{"compound": "B1 O6 Sr2 Ta1", "space_group": "No. 4", "method": "r2SCAN meta-GGA", "bulk elastic modulus [GPa]": 107}
{"compound": "F3 H4 N1 S1", "space_group": "No. 1", "method": "r²SCAN+D4", "cell volume per atom [Å³/atom]": 11}
{"compound": "CsMnTe2", "space_group": "C2/c", "method": "GGA-PBE", "highest magnetic moment on any atom [μB]": 3.36, "spontaneous magnetization [T]": 0.00, "energy advantage of parallel spin alignment over the best alternative arrangement [meV per magnetic atom]": -85.4}
{"compound": "Ge1 Nb2 Ni3", "space_group": "No. 194", "method": "r2SCAN meta-GGA", "highest magnetic moment on any atom [μB]": 0.59, "spontaneous magnetization [T]": 0.45, "abs(P(E_F)) [%]": 9, "energy advantage of parallel spin alignment over the best alternative arrangement [meV per magnetic atom]": 32}
{"compound": "Ge1 I6 Pt1", "space_group": "No. 148", "method": "HSE06 hybrid DFT", "calculated direct band gap [eV]": 1.29}
{"compound": "CaPtAl2", "space_group": "Cmcm", "method": "r2SCAN meta-GGA", "shear modulus G [GPa]": 45, "Young modulus [GPa]": 112}
{"compound": "thallium cobalt trichloride (TlCoCl3)", "space_group": "No. 221", "method": "r²SCAN+rVV10", "cell volume per atom [Å³/atom]": 23}
{"compound": "RbIF6", "space_group": "Fm-3m", "method": "r2SCAN meta-GGA", "E_form [eV/atom]": -2.0}
{"compound": "I3 Ra5 Sb1 Sn1", "space_group": "No. 8", "method": "r²SCAN+rVV10", "net spin moment [μB/atom]": 0.0}
{"compound": "Re2NiIr3", "space_group": "P-62m", "method": "r2SCAN meta-GGA", "E_form [eV/atom]": -0.1}
{"compound": "Ag1 Co1 F6 Li1", "space_group": "No. 102", "method": "r2SCAN meta-GGA", "highest magnetic moment on any atom [μB]": 3.01, "spontaneous magnetization [T]": 0.00, "energy advantage of parallel spin alignment over the best alternative arrangement [meV per magnetic atom]": -29}
{"compound": "Ag2 Mg1 Te2", "space_group": "No. 164", "method": "HSE06 hybrid DFT", "calculated band-gap energy [eV]": 1.3}
{"compound": "Be4SiB4", "space_group": "Cc", "method": "GGA-PBE", "E_form [eV/atom]": 0.0}
{"compound": "Cl4 Cu1 Ni1", "space_group": "No. 82", "method": "r2SCAN meta-GGA", "net spin moment [μB/atom]": 0.5}
{"compound": "Ge2 In1 Yb2", "space_group": "No. 127", "method": "r2SCAN meta-GGA", "bulk elastic modulus [GPa]": 62}
{"compound": "Cu3 Nd4 O12 Re1", "space_group": "No. 59", "method": "r2SCAN meta-GGA", "E_form [eV/atom]": -2.4}
{"compound": "Cu6 Pd1 Zn1", "space_group": "No. 123", "method": "r2SCAN meta-GGA", "density [g/cc]": 9.47, "decomposition energy (negative if stable) [meV per atom]": 26, "cohesive energy E_c [eV/atom]": 3.74, "density of states at the Fermi energy [per eV per atom]": 0.24}
{"compound": "Ag2Sn2Te3", "space_group": "P-3m1", "method": "r²SCAN+rVV10", "E_form [eV/atom]": -0.2}
{"compound": "NbIBr3", "space_group": "Cm", "method": "HSE06 hybrid DFT", "calculated direct band gap [eV]": 0.97}
{"compound": "Pt8 Ti1", "space_group": "No. 139", "method": "GGA-PBE", "density [g/cc]": 19.17, "decomposition energy (negative if stable) [meV per atom]": -57, "cohesive energy E_c [eV/atom]": 5.96, "density of states at the Fermi energy [per eV per atom]": 1.02}
{"compound": "Mn2 O5 P1", "space_group": "No. 15", "method": "r²SCAN+rVV10", "net spin moment [μB/atom]": 0.0}
{"compound": "F6 Pb1 Pd1", "space_group": "No. 148", "method": "r2SCAN meta-GGA", "density [g/cc]": 5.98, "decomposition energy (negative if stable) [meV per atom]": 95, "cohesive energy E_c [eV/atom]": 3.36}
{"compound": "Ag1 K1 Se1", "space_group": "No. 194", "experiment": "Ag1 K1 Se1 (P4/nmm): volume 25.84 Å³/atom (diffraction)", "method": "r2SCAN meta-GGA", "cell volume per atom [Å³/atom]": 27}
{"compound": "Co3 Fe4 Ir1", "space_group": "No. 229", "method": "r2SCAN meta-GGA", "net spin moment [μB/atom]": 2.4}
{"compound": "LiSr2Pt3", "space_group": "R-3m", "method": "rev-vdW-DF2", "cell volume per atom [Å³/atom]": 20}
{"compound": "Cl6 Cu1 Rb2", "space_group": "No. 15", "method": "r2SCAN meta-GGA", "cell volume per atom [Å³/atom]": 32}
{"compound": "Pd2 Tl1 Zn1", "space_group": "No. 140", "method": "r2SCAN meta-GGA", "density [g/cc]": 12.12, "cohesive energy E_c [eV/atom]": 3.21, "density of states at the Fermi energy [per eV per atom]": 0.346}
{"compound": "Fe2 Gd2 O7 Sr1", "space_group": "No. 36", "method": "r²SCAN+U", "density [g/cc]": 6.93, "decomposition energy (negative if stable) [meV per atom]": 5}
{"compound": "MgGaSe2Br", "space_group": "P-3m1", "method": "r²SCAN+rVV10", "E_form [eV/atom]": -1.1}
{"compound": "BaLu2O4", "space_group": "P21/m", "method": "HSE06 hybrid DFT", "calculated band-gap energy [eV]": 4.8}
{"compound": "La3 Mg2 Nb1 O9", "space_group": "No. 164", "method": "HSE06 hybrid DFT", "calculated band-gap energy [eV]": 4.4}
{"compound": "La2 O6 Pb1 Re1", "space_group": "No. 5", "system": "no spin", "method": "r2SCAN meta-GGA", "cell volume per atom [Å³/atom]": 17}